First-principles data

Calculations on the Ir_{Ge}^{0} defect (site 3 of 3) in Ir5Ge7 [#107] (36-atom cell, Ge-rich) with PET-MAD-S 1.6 (machine-learned potential) yield a formation energy of 2.09 eV.

Calculations on the Se_{S} defect (site 6 of 6) in Sn2Pb3MgS6 [#156] (1 in 18) with r2SCAN+rVV10 (remark: doubtful: the cells may differ in a second way, such as a distortion that only some of them made, so their differences needn't come from the stated change) yield a theoretical widest gap near the Fermi level of 0.581 eV and a theoretical gap between filled and empty levels of 0.581 eV.

Calculations on a 2D sheet of MoWTe3Se with TPSS (remark: doubtful) yield an electron affinity of 3.57 eV.

With DFT (r2SCAN), we obtain for Cd substituting for In (6-fold site) in In7Sn3 [P63mc] (1 in 28) a density of states within about 0.4 eV of the Fermi level of 0.495 states/eV per atom.

Calculations on a neutral Ru vacancy in Hf2RuSi2 [C2/m] (30-atom cell) with r2SCAN+SOC yield a density of states within about 0.4 eV of the Fermi level of 0.456 states/eV per atom.

With hybrid DFT (HSE06), we obtain for CsAgRuBr6 [P312] a magnetic moment of 0.22 μB per atom.

With rev-vdW-DF2, we obtain for a neutral Se vacancy (site 1 of 4) in Ta2MoSe4Te2 [P3m1] (36-atom cell) (remark: doubtful: the cells may differ in a second way, such as a distortion that only some of them made, so their differences needn't come from the stated change) a density of states within about 0.4 eV of the Fermi level of 0.465 states/eV per atom.

With HSE03, we obtain for WLuO4(010) surface [#13] (11.0 Å film) (remark: doubtful) a theoretical band gap of 0.22 eV.

Calculations on a 2D sheet of TeSe2 with DFT (PBEsol) yield an electron affinity of 3.86 eV.

Calculations on AlMo4Nb5(110) surface [#123] (6.9 Å film) with HSE03 yield a work function of 4.69 eV.

Calculations on Zn3Pd2Ti [#99] with DFT-LDA yield a density of states within about 0.4 eV of the Fermi level of 0.578 states/eV per atom, a spin polarisation near the Fermi level of 1.55 % and a largest spin moment on one atom of 0.350 μB.

With DFT (r2SCAN), we obtain for the Ge_{Pd} defect (4-fold site) in palladium silicide (Pd2Si) [#157] (1 in 18) a density of states within about 0.4 eV of the Fermi level of 0.228 states/eV per atom.

With r2SCAN+D3(BJ), we obtain for a 2D sheet of ZrHfSe3Te [#12] (2 layers) (remark: doubtful: the cells may differ in a second way, such as a distortion that only some of them made, so their differences needn't come from the stated change) a theoretical smallest direct gap of 0.335 eV.

With DFT (r2SCAN), we obtain for RhPtLaGe2(100) surface [#129] (4.3 Å film) a work function of 3.89 eV.

With r2SCAN+SOC, we obtain for the (100) surface of Pt5In [C2/m] (9.2 Å film) a work function of 5.31 eV.

Calculations on AuV4AsN2(11-20) surface [#187] (7.5 Å film) with r2SCAN+SOC yield a work function of 4.41 eV.

Calculations on Sb4Te3 [#166] with r2SCAN+rVV10 yield a lattice constant a of 4.301 Å and a lattice constant c of 84.56 Å. When it is measured, a = 4.275, c = 83.564 Å (293 K, diffraction).

Calculations on the Ag_{Mg} defect (6-fold site) in ZnMg2As2 [#156] (1 in 12) with DFT (r2SCAN) yield a lattice constant a of 4.137 Å, a lattice constant c of 6.765 Å, a mean distance from the doped site to its 6 nearest neighbours of 2.931 Å and a change in volume per atom of 0.466 %.

With DFT (PBEsol), we obtain for the Ta_{Nb} defect in Mn3Nb2Ge [#166] (25% Ta) a lattice constant a of 4.816 Å, a lattice constant c of 11.95 Å, a mean distance from the doped site to its 16 nearest neighbours of 2.866 Å and a change in volume per atom of -0.144 %.

With DFT (r2SCAN), we obtain for N substituting for O (next to 1 Mg and 2 Ni) in Mg2Ni3O8 [C2/m] (1 in 16) a substitution energy of 3.44 eV.

Calculations on the Cl_{F} defect (site 1 of 5) in VHf2NaF11 [#12] (1 in 22) with hybrid DFT (HSE06) yield a substitution energy of 3.16 eV.

With hybrid DFT (HSE06), we obtain for FeY2C2(001) surface [#12] (22.5 Å film) a density of states within about 0.2 eV of the Fermi level of 0.251 states/eV per atom, a spin polarisation near the Fermi level of -19.84 % and a largest spin moment on one atom of 2.194 μB.

Calculations on Ta2Zr3C5(100) surface [#12] (18.7 Å film) with MACE-MPA-0 (machine-learned potential) yield a surface energy of 3.64 J/m².

Calculations on Rh2MnZr [#123] with DFT (r2SCAN) (remark: not the ground state) yield a lattice constant a of 4.313 Å and a lattice constant c of 3.395 Å.

Calculations on Hf6C3O2 [#12] with MACE-MPA-0 (machine-learned potential) yield a formation energy of -1.59 eV per atom.

Calculations on NbScB3(001) surface [#63] (9.3 Å film) with DFT (PBEsol) yield a work function of 3.84 eV.

With PET-MAD-S 1.6 (machine-learned potential), we obtain for La2GaAl2Si3 [Pm] a volume of 20.6 Å³ per atom.

With HISS+SOC, we obtain for NbHfN2 [#57] a theoretical band gap of 0.00 eV.

With HSE03, we obtain for Ag substituting for Cd in a sheet of CdI2 (1 in 12) an ionization energy of 6.49 eV.

With TM, we obtain for Mn2SrSb2 [#164] a largest spin moment on one atom of 4.054 μB.

With WC, we obtain for chalcopyrite SnCdSb2 an elastic constant C44 of 23.10 GPa, a Poisson's ratio (Hill average) of 0.319, a longitudinal speed of sound in a polycrystal of 3.416 km/s, a transverse speed of sound in a polycrystal of 1.762 km/s and an elastic Debye temperature of 179.8 K.

With HISS, we obtain for AuRu2Y3(110) surface [#123] (4.8 Å film) (remark: doubtful: it includes the strain energy of another functional's geometry) a surface energy of 1.43 J/m².